Computed values

LDA run on CdZn4Te5 (space group I-4m2), +0.5% uniaxial strain along [001] finished: lattice constant a = 4.291 Å, lattice constant c = 30.70 Å, density = 5.945 g/cm³, mean distance to the nearest neighbour = 2.623 Å, shortest distance from Te to its first shell of neighbours = 2.605 Å, longest distance from Te to its first shell of neighbours = 2.759 Å
PBEsol run on perovskite MgGeO3 (space group Pnma), -1.5% uniaxial strain along [001] finished: lattice constant a = 5.160 Å, lattice constant b = 7.280 Å, lattice constant c = 4.888 Å, density = 5.242 g/cm³, mean distance to the nearest neighbour = 1.923 Å, shortest distance from Ge to its first shell of neighbours = 1.885 Å; vs observed: unstrained MgGeO3 (ilmenite, R-3): density = 4.97 g/cm³
r2SCAN run on CdHgZn2S4 (space group P3m1), -1% biaxial strain in the (0001) plane finished: lattice constant a = 3.927 Å, lattice constant c = 13.33 Å, density = 5.335 g/cm³, mean distance to the nearest neighbour = 2.401 Å, shortest distance from Zn to its first shell of neighbours = 2.318 Å, longest distance from Zn to its first shell of neighbours = 2.382 Å
PBE run on Pr11Mn4Hg9 (space group Cmmm) finished: lattice constant a = 14.88 Å, lattice constant b = 22.37 Å, lattice constant c = 3.846 Å
PBEsol run on Li4NbCu3O8 (space group C2/m), +3% biaxial strain in the (001) plane finished: lattice constant a = 11.07 Å, lattice constant b = 5.859 Å, lattice constant c = 5.687 Å, density = 4.639 g/cm³, mean distance to the nearest neighbour = 1.999 Å, shortest distance from O to its first shell of neighbours = 1.932 Å
PBE run on InAl2GaO6 (space group R3), +3% biaxial strain in the (0001) plane finished: lattice constant a = 5.221 Å, lattice constant c = 13.25 Å, density = 5.327 g/cm³, mean distance to the nearest neighbour = 1.960 Å, shortest distance from O to its first shell of neighbours = 1.922 Å, longest distance from O to its first shell of neighbours = 2.129 Å
PBEsol run on BiTeCl, atomically thin sheet finished: lattice constant a = 4.215 Å, mean distance to the nearest neighbour = 2.945 Å, height between the outermost atoms = 3.370 Å, shortest distance from Te to its first shell of neighbours = 3.010 Å, longest distance from Te to its first shell of neighbours = 3.010 Å
r2SCAN+D3(BJ) run on realgar (AsS) finished: lattice constant a = 6.593 Å, lattice constant b = 13.53 Å, lattice constant c = 9.753 Å, density = 3.565 g/cm³, mean distance to the nearest neighbour = 2.239 Å, β of the conventional cell = 113.5 °; vs observed: a = 9.323, b = 13.555, c = 6.588 Å (realgar (alpha), monoclinic P2_1/n, single crystal, single-crystal X-ray diffraction, on the paper's own axes), density = 3.5 g/cm³ (α, 298 K)
PBE+D3(BJ) run on W2Se3Te (space group P3m1), P3m1 order with 6% unlike pairs finished: lattice constant a = 3.333 Å, lattice constant c = 13.03 Å, density = 9.699 g/cm³, mean distance to the nearest neighbour = 2.570 Å
r2SCAN run on Ti6CN5 (space group C2/m), +0.75% biaxial strain in the (100) plane finished: lattice constant a = 5.197 Å, lattice constant b = 9.093 Å, lattice constant c = 5.252 Å, density = 5.249 g/cm³, mean distance to the nearest neighbour = 2.109 Å, shortest distance from N to its first shell of neighbours = 2.121 Å
PBE run on ScNbO4 (space group P-4m2) finished: lattice constant a = 3.516 Å, lattice constant c = 5.266 Å, density = 5.149 g/cm³, mean distance to the nearest neighbour = 2.015 Å, shortest distance from O to its first shell of neighbours = 1.974 Å, longest distance from O to its first shell of neighbours = 2.056 Å
PBE run on Mo2Ru3 (space group R-3m), +1% biaxial strain in the (10-10) plane finished: lattice constant a = 2.734 Å, lattice constant c = 33.99 Å, density = 11.10 g/cm³, mean distance to the nearest neighbour = 2.734 Å, shortest distance from Ru to its first shell of neighbours = 2.734 Å, longest distance from Ru to its first shell of neighbours = 2.780 Å
PBE run on InGaTe2 (space group I222), +2.25% uniaxial strain along [100] finished: lattice constant a = 7.143 Å, lattice constant b = 8.319 Å, lattice constant c = 8.417 Å, density = 5.840 g/cm³, mean distance to the nearest neighbour = 2.915 Å, shortest distance from Ga to its first shell of neighbours = 2.695 Å
PBE run on Ga5N2P2As (space group R3m), +2% uniaxial strain along [0001] finished: lattice constant a = 3.654 Å, lattice constant c = 46.33 Å, density = 4.774 g/cm³, mean distance to the nearest neighbour = 2.160 Å, shortest distance from Ga to its first shell of neighbours = 1.964 Å, longest distance from Ga to its first shell of neighbours = 2.507 Å
PBEsol run on SrMg2CO (space group P3m1) finished: lattice constant a = 3.735 Å, lattice constant c = 6.405 Å, density = 3.524 g/cm³, mean distance to the nearest neighbour = 2.316 Å, shortest distance from Mg to its first shell of neighbours = 2.226 Å, longest distance from Mg to its first shell of neighbours = 2.237 Å
PBE+U run on Na3Fe2F7 (space group I4/mmm) finished: lattice constant a = 4.173 Å, lattice constant c = 19.48 Å
PBEsol run on ZnWO3 (space group R-3c), +1.5% uniaxial strain along [11-20] finished: lattice constant a = 5.426 Å, lattice constant c = 12.27 Å, density = 9.385 g/cm³, mean distance to the nearest neighbour = 2.006 Å, shortest distance from Zn to its first shell of neighbours = 2.009 Å, longest distance from Zn to its first shell of neighbours = 2.020 Å
r2SCAN run on ZrCo6Ge3Si3 (space group P-6m2), -0.8% uniaxial strain along [1-100] finished: lattice constant a = 4.921 Å, lattice constant c = 7.563 Å, density = 7.784 g/cm³, mean distance to the nearest neighbour = 2.373 Å, shortest distance from Zr to its first shell of neighbours = 2.580 Å, longest distance from Zr to its first shell of neighbours = 3.100 Å
PBE run on MgLaYO4 (space group I4mm) finished: lattice constant a = 3.867 Å, lattice constant c = 12.20 Å, density = 5.753 g/cm³, mean distance to the nearest neighbour = 2.080 Å
PBEsol run on Ni3Cu3Sn2 (space group Pmm2), -1% uniaxial strain along [001] finished: lattice constant a = 4.281 Å, lattice constant b = 5.373 Å, lattice constant c = 4.522 Å, density = 9.644 g/cm³, mean distance to the nearest neighbour = 2.555 Å, shortest distance from Ni to its first shell of neighbours = 2.526 Å
r2SCAN run on Sr2Pd2In (space group C2/c), -0.8% uniaxial strain along [001] finished: lattice constant a = 10.50 Å, lattice constant b = 6.062 Å, lattice constant c = 8.290 Å, density = 6.514 g/cm³, mean distance to the nearest neighbour = 2.938 Å, shortest distance from Sr to its first shell of neighbours = 3.228 Å; vs observed: Sr2Pd2In (C2/c): a = 10.487, b = 6.035, c = 8.306 Å (Crystal structure determination, on the paper's own axes)
PBE run on KAuO2 (space group Cmcm), +1% uniaxial strain along [001] finished: lattice constant a = 4.506 Å, lattice constant b = 11.98 Å, lattice constant c = 6.132 Å, density = 5.380 g/cm³, mean distance to the nearest neighbour = 2.201 Å, shortest distance from K to its first shell of neighbours = 2.718 Å; vs observed: unstrained KAuO2 (Pmmm): density = 7.06 g/cm³ (X-ray powder diffraction)
PBEsol run on Sc6NiTe2 (space group P-62m), -1.6% uniaxial strain along [11-20] finished: lattice constant a = 7.706 Å, lattice constant c = 3.697 Å, density = 5.163 g/cm³, mean distance to the nearest neighbour = 2.790 Å, shortest distance from Ni to its first shell of neighbours = 2.576 Å, longest distance from Ni to its first shell of neighbours = 2.652 Å; vs observed: unstrained Sc6NiTe2 (P-62m): a = 7.741 Å (polycrystal, 295 K, powder X-ray diffraction)
PBE run on CoAg3Cu2 (space group P4mm), at 3 GPa finished: lattice constant a = 2.783 Å, lattice constant c = 11.14 Å, density = 9.803 g/cm³, mean distance to the nearest neighbour = 2.613 Å, shortest distance from Co to its first shell of neighbours = 2.477 Å, longest distance from Co to its first shell of neighbours = 3.041 Å